First-principles data

## B20 RuGe, +0.5% uniaxial strain along [110]
B3PW91 results
remark: doubtful
calculated Eg: 1.03 eV
experimental value: unstrained RuGe (B20 cubic, P213): band gap = 0.15 eV (ceramic, electrical resistivity)

## trigonal NiIr₂ (P3̄m1, trigonal)
optB88-vdW results
electronic density of states near the Fermi level (within about 0.2 eV): 1.335 states/eV per atom
average band velocity magnitude at EF: 3.870 10⁵ m/s
spin polarization around the Fermi energy: -5.30 %
maximum site-projected spin moment: 0.094 Bohr magnetons

## rhombohedral AlGeP (R3m, rhombohedral), on the lattice of AlSiP
SCAN+rVV10 results
calculated Eg: 0.71 eV

## monoclinic InAlB₂N₄ (Pm, monoclinic), -2.25% uniaxial strain along [001], other dimensions held
DFT (r2SCAN) results
strain energy: 7.473 meV/atom
applied uniaxial stress (σ > 0 for tension): -11.41 GPa

## trigonal MgLaPt₂Zn₂ (P3̄m1, trigonal)
rev-vdW-DF2 results
volume per atom: 19.2 A^3/atom

## Ti5Co (Cmmm)
SOGGA results
volume per atom: 15.1 A^3/atom

## Nb₂InC MAX phase
PET-OMat-S (machine-learned potential) results
formation energy from the elements: -0.45 eV per atom

## tetragonal V₂Se (P4/nmm, tetragonal)
HSE03+SOC results
electronic density of states near the Fermi level (within about 0.2 eV): 0.634 states/eV per atom